Simulation summary

Compound  Space group  System  Theory  Calculated energy band gap [eV]  measured
InBeN  P21/c  -  r²SCAN+D4  0.00  -
InGaNSb  P3m1  +1% biaxial strain in the (0001) plane  r2SCAN  0.00  -
BiAlO3  R3c  lattice parameters set to BiRuO3 values  HSE06  3.70  -
InGaNAs  Pm  uniaxial [010] strain of -0.5%  PBEsol  0.00  -
GeSi2C3  P63mc  ε_biax = -2.4% in the (11-20) plane, all other strains zero  HSEsol  2.52  -
alpha-quartz BeF2  P3121  +1.5% biaxial strain in the (0001) plane, other dimensions held  HSE06@PBE  10.58  -
MgZn3O4  I-42m  -1.5% biaxial strain in the (100) plane  PBE  1.27  Mg0.25Zn0.75O (alloy, wurtzite, P63mc): band gap 3.8 eV (film, 300 K, optical absorption)
Ag5CuGe2  Pm  -  PBEsol  0.00  -
Al5GaN6  P31m  -4.5% uniaxial strain along [0001], other dimensions held  MS2  4.20  -
K2GaBO4  F-43m  at 7.5 GPa  HSE06@PBE  5.59  -
rock-salt PbSe  Fm-3m  -  GW (G0W0 from PBE)  0.59  band gap 0.26 eV (halite, 298 K)
RbKTiCl6  F-43m  +1% uniaxial strain along [001]  GW (G0W0 from PBEsol)  4.67  -